DFT results

[HSE06@PBE] LaB2O4Cl in P-1, No. 2, P = 8 GPa: calculated direct band gap = 7.923 eV
[PET-OMat-S (machine-learned potential)] Al2NP in R3m, No. 160: formation enthalpy = -0.70 eV atom⁻¹
[GGA-PBE] YLuSi2O7 in C2, No. 5: average electron effective mass = 0.51 mₑ
[r2SCAN+D4] B3 AlAs, -2% strain applied along the [111] axis: mean atomic volume = 22.4 Å^3/atom; vs measured: unstrained AlAs (F-43m): volume 22.67 Å³/atom (diffraction)
[rSCAN] ZrSn3S8, 2D slab, +2.4% equibiaxial in-plane strain: average electron effective mass = 0.41 mₑ
[HSE06@PBE] Sr2AlTaO6 in P4/mmm, No. 123: calculated band gap Eg = 2.97 eV
[GGA-PBE] MnCrAl2 in Fm-3m, No. 225, lattice fixed to that of MnCrGa2: mean density of states in a window of roughly ±0.2 eV centred on EF = 0.531 states/eV per atom, average vF = 3.887 10⁵ m/s, near-EF spin polarization = -55.94 %, maximum local spin moment = 2.164 μ_B
[revPBE] LuAl3N4 in P3m1: calculated band gap Eg = 2.89 eV
[GFN1-xTB (tight binding)] AlB3N4 in P-4m2, +1.5% biaxial strain in the (110) plane: hole effective mass (harmonic mean over directions) = 1.432 mₑ, E(ε) − E(0) = 5.368 meV per atom, average in-plane stress (tensile positive) = 7.821 GPa
[GFN1-xTB (tight binding)] In3GaN4 in Pm, No. 6: mean atomic volume = 16.1 Å^3/atom
[RPBE] cubic perovskite CsHgF3, (001) biaxial strain, ε = +1.2%: E(ε) − E(0) = 0.906 meV per atom, average in-plane stress (tensile positive) = 0.734 GPa
[GGA-PBEsol] MgAg6Cl8 in Fm-3m, No. 225, (110) biaxial strain, ε = -1.6%: calculated band gap Eg = 0.93 eV
[GGA-PBEsol] NiPt in R-3m, No. 166: mean density of states in a window of roughly ±0.2 eV centred on EF = 1.473 states/eV per atom, average vF = 3.348 10⁵ m/s, near-EF spin polarization = -64.59 %, maximum local spin moment = 0.811 μ_B; vs measured: Ni0.5Pt0.5 (alloy, Fm-3m): ordered moment 0.28 μB (for Ni, magnetic diffuse neutron scattering)
[DFT-LDA] HfO2 in P42/nmc, -3.6% biaxial strain in the (001) plane: calculated band gap Eg = 4.33 eV; vs measured: HfO2 (phase not stated): band gap 5.6 eV (approximate, gate dielectric)
[PET-OMat-S (machine-learned potential)] IrCoNi2Si4 in Pm, No. 6: G_VRH = 73.56 GPa, VRH-averaged elastic modulus E = 194.1 GPa
[PBE+D3(BJ)] SnSeTe in P3m1, No. 156: volumetric mass density = 6.586 g/cm^3, avg. NN distance rNN = 2.869 angstrom, unit-cell parameter a = 4.064 angstrom, cell length c = 5.734 angstrom, Sn-site bond length averaged over the 6 nearest neighbours = 2.889 angstrom
[PET-OMat-S (machine-learned potential)] TaWCo in P3m1, No. 156: mean atomic volume = 15.2 Å^3/atom
[PBE+D3(BJ)] VPt2S6 in C2/m, No. 12: net magnetic moment μ = 0.13 Bohr magnetons per atom
[GGA-PBE] Ga3Al3As5P in P3m1, No. 156: average electron effective mass = 0.06 mₑ
[GLLB-SC] InAl2N3 in P3m1, No. 156: calculated direct band gap = 2.230 eV
[GGA-PBEsol] TlBPAs in R3m, -1% biaxial strain in the (11-20) plane: unit-cell parameter a = 3.727 angstrom, cell length c = 19.27 angstrom, volumetric mass density = 6.830 g/cm^3, avg. NN distance rNN = 2.136 angstrom, minimum distance from As to its nearest neighbors = 2.225 angstrom, distance from arsenic to the furthest atom in its first coordination sphere = 2.261 angstrom
[RPBE] LaScTiBiO6 in Pm, at 6 GPa: mean atomic volume = 14.2 Å^3/atom
[r²SCAN] CoPtSi2 in P4mm, No. 99 (remark: doubtful): mean density of states in a window of roughly ±0.2 eV centred on EF = 0.449 states/eV per atom
[HSE] SnSe, 2D slab: IP = 4.37 eV
[GGA-PBE] MnSO4 in Cmcm, No. 63, (100) biaxial strain, ε = +0.75%: mean atomic volume = 12.7 Å^3/atom; vs measured: unstrained MnSO4 (Cmcm): volume 12.09 Å³/atom (diffraction)
[PET-OMAD-S (machine-learned potential)] ReAl6 in Cmcm, No. 63, +1.6% strain applied along the [100] axis: E(ε) − E(0) = 2.242 meV per atom, uniaxial stress σ (positive in tension) = 2.757 GPa
[GGA-PBE] NaMn2InTe4 in I-42m, No. 121, under uniaxial strain of +4.5% in the [110] direction, other dimensions fixed: maximum local spin moment = 4.178 μ_B, E(ε) − E(0) = 8.929 meV per atom, uniaxial stress σ (positive in tension) = 1.856 GPa
[PBE+D3] TlAlPAs in P3m1, No. 156: elastic stiffness coefficient c44 = 23.26 GPa, Poisson's ratio νH in the Hill approximation = 0.288, polycrystalline P-wave velocity = 4.188 km s⁻¹, polycrystalline shear wave velocity = 2.285 km s⁻¹, Debye temperature from elastic constants = 258.1 K
[GGA-PBEsol] SrGeS3 in R32 (remark: doubtful): mean density of states in a window of roughly ±0.2 eV centred on EF = 0.070 states/eV per atom
[GGA-PBE] corundum-type In2O3 in R-3c, +1% biaxial strain in the (10-10) plane, other dimensions held: avg. NN distance rNN = 2.170 angstrom, minimum distance from In to its nearest neighbors = 2.170 angstrom, distance from indium to the furthest atom in its first coordination sphere = 2.308 angstrom
[GGA-PBEsol] Sn2Ge3SiN8 in Cm, No. 8, +2.4% strain applied along the [001] axis: average electron effective mass = 0.17 mₑ
[MEAM (force field)] Fe4Co3 in R3, No. 146 (remark: without LO-TO splitting): highest-frequency Γ mode without LO–TO splitting = 334 cm⁻¹